First-principles data

In experiments on TiCo2 (Fd-3m), the volume is 12.55 Å³/atom (diffraction). With DFT-r2SCAN, we obtain for C15 TiCo2 a volume of 11.9 Å^3/atom.
With DFT-PBEsol, we obtain for tetragonal Ti2Rh in I4/mmm (-2.4% equibiaxial strain in (001)) a volume of 14.5 Å^3/atom.
Calculations on Zr2WTa3 in R-3m with EAM (force field) (remark: doubtful: it relaxed to a cell whose proportions differ from the given one's by over 8%) yield a volume of 19.8 Å^3/atom.
Calculations on rhombohedral KGeSb in R3m with DFT-PBEsol yield a volume of 31.4 Å^3/atom.
Calculations on NiCu in Amm2 with DFT-PBEsol yield a volume of 10.8 Å^3/atom.
Calculations on CaBiO2Cl in P21/m with DFT-PBEsol yield a volume of 19.4 Å^3/atom.
Calculations on orthorhombic TaPt5 in Cmmm with r²SCAN+SOC yield a volume of 15.5 Å^3/atom.
Calculations on tetragonal ordered Zn0.5Cd0.5Te in P-4m2 ((2,2) superlattice) with DFT-PBEsol yield a volume of 30.9 Å^3/atom.